DFT results

- Sb4AlP5 (space group No. 160): HSEsol calculated band gap Eg 0.58 eV
- MgLaScO4 (space group No. 107): HSE06 hybrid DFT calculated band gap Eg 4.22 eV
- K2AgAlCl6 (space group No. 225): HSE06 hybrid DFT calculated band gap Eg 3.70 eV
- ordered Sn0.25Si0.25Ge0.5 (space group No. 160), -1.2% uniaxial strain parallel to [0001]: DFT (PBEsol) calculated band gap Eg 0.00 eV
- rhombohedral Ba2BiTaO6: DFT (PBEsol) calculated band gap Eg 2.51 eV; vs measured: Ba2BiTaO6 (R-3): band gap 3.2 eV (film, 40 nm, optical absorption)
- ordered Sn1.5Si1.5N4 (space group No. 6), (010) biaxial strain, ε = +2.4%: DFT (PBEsol) calculated band gap Eg 1.05 eV
- InTe (space group Fm-3m), at 1 GPa: r2SCAN meta-GGA calculated band gap Eg 0.00 eV; vs measured: InTe (I4/mcm) at ambient pressure: band gap 0.22 eV (polycrystal, optical absorption)
- In8TeSSe6 (space group No. 160), (0001) biaxial strain, ε = -1%: HSE06@PBE calculated band gap Eg 1.11 eV
- SnO2 (space group I4/mmm): HSE06@PBE calculated band gap Eg 3.61 eV; vs measured: SnO2 (phase not stated): band gap 3.5 eV (before swift heavy ion irradiation)
- ordered Sn0.2Si0.3Ge0.5 (space group No. 160), (11-20) biaxial strain, ε = -1.5%: DFT (PBE) calculated band gap Eg 0.00 eV
- CsCl-type AgLi: optB86b-vdW calculated band gap Eg 0.00 eV
- CrF2 (space group P21/c), +2.4% biaxial strain in the (100) plane: r2SCAN+rVV10 calculated band gap Eg 1.27 eV